Calculated properties

Fe2NiPtB4 (Pm) was studied in MACE-MPA-0 (machine-learned potential) (remark: without LO-TO splitting), where its highest phonon wavenumber at q = 0 (without LO–TO splitting) equals 639 cm^-1.
Within PET-MAD-S 1.6 (machine-learned potential), L10 CuAu (P4/mmm, no. 123) (remark: without LO-TO splitting) is found to have a highest phonon wavenumber at q = 0 (without LO–TO splitting) of 184 cm^-1.
Within DFT (r2SCAN), trigonal WMo2 (P-3m1, no. 164) (+2.4% biaxial strain in the (0001) plane) (remark: without LO-TO splitting) is found to have a highest phonon wavenumber at q = 0 (without LO–TO splitting) of 221 cm^-1.
hexagonal Ti3Ir3GeSi2 (P-6, no. 174) was studied in SevenNet-0 (machine-learned potential) (remark: without LO-TO splitting), where its highest phonon wavenumber at q = 0 (without LO–TO splitting) equals 402 cm^-1.
Within DFT (PBE), AlAs (aluminium arsenide) (-3% uniaxial strain along [111], other dimensions held) (remark: without LO-TO splitting) is found to have a highest phonon wavenumber at q = 0 (without LO–TO splitting) of 362 cm^-1. Experimentally, unstrained AlAs (zinc blende, F-43m) has a highest zone-centre phonon of 363 cm⁻¹ (Raman).
Within DFT (PBE), hexagonal ordered MgTe0.5Se0.5 (P-6m2, no. 187) (remark: without LO-TO splitting) is found to have a highest phonon wavenumber at q = 0 (without LO–TO splitting) of 329 cm^-1.
rhombohedral Li3SI (R3, no. 146) was studied in DFT (PBE) (remark: without LO-TO splitting), where its highest phonon wavenumber at q = 0 (without LO–TO splitting) equals 462 cm^-1.
Sc2AlN3 (Immm) (+3% biaxial strain in the (001) plane, other dimensions held) was studied in DFT (PBEsol) (remark: without LO-TO splitting), where its highest phonon wavenumber at q = 0 (without LO–TO splitting) equals 585 cm^-1.
B1 lanthanum monoantimonide (-1% biaxial strain in the (001) plane) was studied in vdW-DF2 (remark: without LO-TO splitting), where its highest phonon wavenumber at q = 0 (without LO–TO splitting) equals 103 cm^-1.
Within MACE-MPA-0+D3(BJ) (machine-learned potential), rhombohedral Sb2Te3 (diantimony tritelluride) (R-3m, no. 166) (remark: without LO-TO splitting) is found to have a highest phonon wavenumber at q = 0 (without LO–TO splitting) of 174 cm^-1. As measured, it has a highest zone-centre phonon of 165.3 cm⁻¹ (rhombohedral layered tetradymite type, single crystal, 300 K, Raman spectroscopy).
Within DFT (PBE), Ta2C (R-3m) (remark: without LO-TO splitting) is found to have a highest phonon wavenumber at q = 0 (without LO–TO splitting) of 668 cm^-1.
Within PET-OMat-S (machine-learned potential), cubic W2Cu (Fm-3m, no. 225) (remark: without LO-TO splitting) is found to have a highest phonon wavenumber at q = 0 (without LO–TO splitting) of 236 cm^-1.
Within PET-OMat-S (machine-learned potential), NiAs-type nickel sulphide (+2.4% biaxial strain in the (11-20) plane, other dimensions held) (remark: without LO-TO splitting) is found to have a highest phonon wavenumber at q = 0 (without LO–TO splitting) of 242 cm^-1. In experiments on unstrained NiS (R3m), the highest zone-centre phonon is 370 cm⁻¹ (Raman).
rock-salt NbC (Fm-3m) was studied in DFT (PBE) (remark: without LO-TO splitting), where its highest phonon wavenumber at q = 0 (without LO–TO splitting) equals 517 cm^-1. Measurements on NbC (Fm-3m) find a zone-centre TO phonon of 17 THz (zone-centre optical mode, TO and LO not distinguished).
monoclinic In2Ga3AlSb6 (Cm, no. 8) was studied in SevenNet-l3i5 (machine-learned potential) (remark: without LO-TO splitting), where its highest phonon wavenumber at q = 0 (without LO–TO splitting) equals 268 cm^-1.
rhombohedral Rh2O3 (dirhodium trioxide) (R-3c, no. 167) (+1.6% biaxial strain in the (0001) plane, other dimensions held) was studied in SevenNet-0+D3(BJ) (machine-learned potential) (remark: without LO-TO splitting), where its highest phonon wavenumber at q = 0 (without LO–TO splitting) equals 487 cm^-1.